DFT results

NiAs-type PtBi
functional: DFT-PBEsol
volume: 22.6 Å³/atom
observed: volume 22.13 Å³/atom (diffraction)

rhombohedral Sb₂Se₃, two-dimensional crystal, thickness of 2 layers
functional: PBE+D3
ionization energy: 5.29 eV
observed: Sb2Se3 (orthorhombic, Pbnm setting, Pnma): ionisation energy 5.13 eV ((100) face, XPS valence band edge and secondary electron cut-off)

monoclinic Ge₄InBiSb₂Te₁₀ (Pm)
functional: DFT-PBE
remark: doubtful: the cell and its end members may not have kept one structure
energy of mixing from Ge2BiSbTe5 and Ge2InSbTe5 in the Cm structure: 2.186 meV/atom

ScInN2 (P4/mmm)
functional: RPBE
calculated band gap: 0.43 eV

epsilon-Ti2N (P42/mnm), neutral N vacancy, 24-atom cell, N-rich
functional: DFT-PBE
defect formation energy: 4.21 eV

tungstenite (WS₂) (P6₃/mmc), two-dimensional crystal, thickness of 4 layers
functional: LDA (VWN)
calculated smallest direct gap: 1.762 eV
observed: bulk WS2 (P63/mmc): smallest direct gap 1.98 eV (300 K, A exciton transition energy, exciton binding not added)

Al4HfZrC5 (R3m)
functional: PET-MAD-S 1.6 (machine-learned potential)
shear modulus (Hill average): 139.9 GPa
Young's modulus (Hill average): 332.4 GPa
highest zone-centre vibration of the computed cell: 845.4 cm⁻¹
energy of mixing from Al4Zr2C5 and Al4Hf2C5 in the R-3m structure: -0.022 meV/atom

Si (R-3m), C substituting for Si, under +1% of biaxial strain in the (111) plane, 1 in 32
functional: DFT-PBEsol
lattice constant a: 3.879 Å
lattice constant c: 9.200 Å
mean distance from the doped site to its 4 nearest neighbours: 2.009 Å
change in volume per atom: -1.874 %